Calculated properties

Fe3Se4 (space group R-3) by BEEF-vdW => density of states within about 0.4 eV of the Fermi level 0.665 states/eV per atom, spin polarisation near the Fermi level 3.11 %, largest spin moment on one atom 1.485 μB [measured: Fe3Se4 (monoclinic Cr3S4 type, C2/m): ordered moment 2.89 μB (powder, for Fe, 4.2 K, neutron diffraction)]
inverse trirutile V2WO6 by r2SCAN => density of states within about 0.4 eV of the Fermi level 0.369 states/eV per atom, spin polarisation near the Fermi level 99.22 %, largest spin moment on one atom 1.566 μB [measured: ordered moment 0.9 μB (for V, neutron powder diffraction)]
IrB (space group P63/mmc), Al_B defect, substitution level 1/16 by r2SCAN => density of states within about 0.4 eV of the Fermi level 0.151 states/eV per atom
AuPt3 (space group Pm-3m) by LDA => density of states within about 0.4 eV of the Fermi level 1.150 states/eV per atom
Zr (space group Fm-3m), neutral Zr_i defect, simulation box of 27 atoms by HSE06 => density of states within about 0.4 eV of the Fermi level 1.133 states/eV per atom
Ga3Hg2Ba (space group P6/mmm) by PBEsol => density of states within about 0.4 eV of the Fermi level 0.406 states/eV per atom
InAl2Cu2Ni2 (space group Amm2) by r2SCAN+rVV10 => density of states within about 0.4 eV of the Fermi level 0.353 states/eV per atom
SnAgAu2 (space group P4/mmm), neutral V_Au defect, simulation box of 32 atoms by LDA (VWN) => density of states within about 0.4 eV of the Fermi level 0.318 states/eV per atom